According to WC, a 2D form of tantalum disulfide (space group R-3m) (5-layer) has a work function φ of 5.14 eV. In experiments on TaS2 (P63/mmc), the work function is 5.6 eV.

At the GGA-PBEsol level, a LiPd2Cu(110) slab (space group Fm-3m) (thickness t = 4.2 Å) (remark: doubtful) shows a N(E) within ~0.2 eV of E_F of 0.601 states/eV per atom.

At the GGA-PBEsol level, Co substituting for Ir in A15 Ti3Ir (space group Pm-3n) (1 in 8) shows a lattice parameter along the a axis of 4.939 Å, a mean dopant-site bond length (CN = 12) of 2.736 Å and a change in cell volume per atom of -0.707 %.

According to GGA-PBE, CoCu (space group C2/m) has a lattice parameter along the a axis of 9.103 Å, a unit cell dimension b of 2.523 Å, a lattice parameter c of 4.430 Å, a calculated density of 8.828 g/cm3, a nearest-neighbor distance averaged over all atoms of 2.450 Å and a lattice angle β of the conventional cell of 115.1 degrees.

According to GGA-PBEsol, B2 CuZn has a mean atomic volume of 12.4 Å³ per atom. Experimentally, it has a volume of 12.77 Å³/atom (diffraction).

According to revPBE, nickel-site copper in β-NiGa (1-in-16 replacement) has a N(E) within ~0.4 eV of E_F of 0.447 states/eV per atom.

According to GGA-PBE, a CoNiGeSi(010) slab (space group Pmc2_1) (thickness t = 11.8 Å) has a nearest-neighbor distance averaged over all atoms of 2.290 Å, a slab thickness d between the centres of the outermost atoms of 10.46 Å and a shortest interatomic distance of 2.239 Å.

According to GGA-PBE, a PbSi2C3(100) slab (space group Imm2) (thickness t = 9.8 Å) has an E_vac − E_VBM of 5.04 eV.